First-principles data

PET-OMat-S (machine-learned potential) run on Ru3Si (Fm-3m) finished: volume = 14 Å³/atom
r²SCAN+D3(BJ) run on GaAlBN3 (Cm), at 8 GPa finished: volume = 9 Å³/atom
DFT-PBEsol run on ErPt5 (P6/mmm), -2.4% uniaxial strain parallel to [11-20] finished: volume = 18 Å³/atom
DFT-PBEsol run on NiCuAl3 (I4mm) finished: volume = 13 Å³/atom
DFT-PBEsol run on K2NiF4-type Sr2MoO4 finished: volume = 14 Å³/atom
BLYP run on CaCuNiP2 (I-4m2) finished: volume = 16 Å³/atom
DFT-PBEsol run on CsRbScTlCl6 (F-43m) finished: volume = 32 Å³/atom
DFT (r2SCAN) run on IrNiSi4 (R-3m), at 2.5 GPa finished: volume = 14 Å³/atom
rev-vdW-DF2 run on Mn2P2S3Se3 (R3) finished: volume = 21 Å³/atom
DFT-PBE run on Mn2PI (Cm) finished: volume = 20 Å³/atom
GFN1-xTB (tight binding) run on rock-salt GaAs (Fm-3m) finished: volume = 20 Å³/atom; vs measured: GaAs (F-43m): volume 22.59 Å³/atom (diffraction)
SevenNet-0 (machine-learned potential) run on Pb2ZrTiO6 (P4/mmm) finished: volume = 14 Å³/atom
PET-OMat-S (machine-learned potential) run on BaFe2S4 (P6322), -1% uniaxial strain parallel to [11-20] finished: volume = 24 Å³/atom
DFT (r2SCAN) run on W3Ge2Si4 (Cm), +1.5% equibiaxial strain in (100) finished: volume = 14 Å³/atom
PET-MAD-S 1.6 (machine-learned potential) run on HfSi (Cmmm), started as Amm2 finished: volume = 18 Å³/atom; vs measured: HfSi (Pnma): volume 16.97 Å³/atom (diffraction)
DFT-PBEsol run on Li2TaNbO6 (R3), at 4 GPa finished: volume = 10 Å³/atom
PBE+D3 run on Bi3SbTe6 (R3m), -2.4% equibiaxial strain in (0001) finished: volume = 34 Å³/atom
vdW-DF-cx run on ZrTiSn2Se8 (P2/m) finished: volume = 25 Å³/atom
MACE-MPA-0 (machine-learned potential) run on SiC (P-3m1) (remark: doubtful: it relaxed to a cell whose proportions differ from the given one's by over 8%) finished: volume = 11 Å³/atom; vs measured: SiC (R3m): volume 10.36 Å³/atom (diffraction)
DFT (r2SCAN) run on W3MoIr2Cu2 (Pm), -1.5% equibiaxial strain in (010) finished: volume = 14 Å³/atom
PET-OMAD-S (machine-learned potential) run on PtGe2 (I4/mmm) finished: volume = 17 Å³/atom; vs measured: PtGe2 (Pnnm): volume 17.39 Å³/atom (diffraction)
DFT-PBEsol run on Li4NbO4 (I4/m), +0.5% biaxial strain in the (001) plane finished: volume = 11 Å³/atom
MACE-MPA-0 (machine-learned potential) run on KRu2S6 (Fd-3m) finished: volume = 22 Å³/atom
DFT (r2SCAN) run on Si7Ge (P-43m), -1.2% equibiaxial strain in (001) finished: volume = 20 Å³/atom
PET-OMat-S (machine-learned potential) run on Sc3GaN4 (C2/c) finished: volume = 11 Å³/atom
DFT-PBEsol run on MnFePd3Ni3 (P-4m2), -2.4% equibiaxial strain in (100) finished: volume = 12 Å³/atom
SevenNet-0 (machine-learned potential) run on Sc5BN6 (P3m1) finished: volume = 13 Å³/atom
PET-OMAD-S (machine-learned potential) run on Cd2STe (P3m1), +0.75% biaxial strain in the (0001) plane finished: volume = 30 Å³/atom
PBE+D3 run on CuAu-ordered AlGaAs2 (P-4m2), -3% biaxial strain in the (110) plane finished: volume = 23 Å³/atom
PET-OMat-S (machine-learned potential) run on Ni4TiAl3 (Im-3m) finished: volume = 12 Å³/atom
EAM (force field) run on CoCu (Pm-3m), at 10 GPa finished: volume = 11 Å³/atom
SevenNet-0 (machine-learned potential) run on Ba2SrHf3O9 (Cmmm) finished: volume = 15 Å³/atom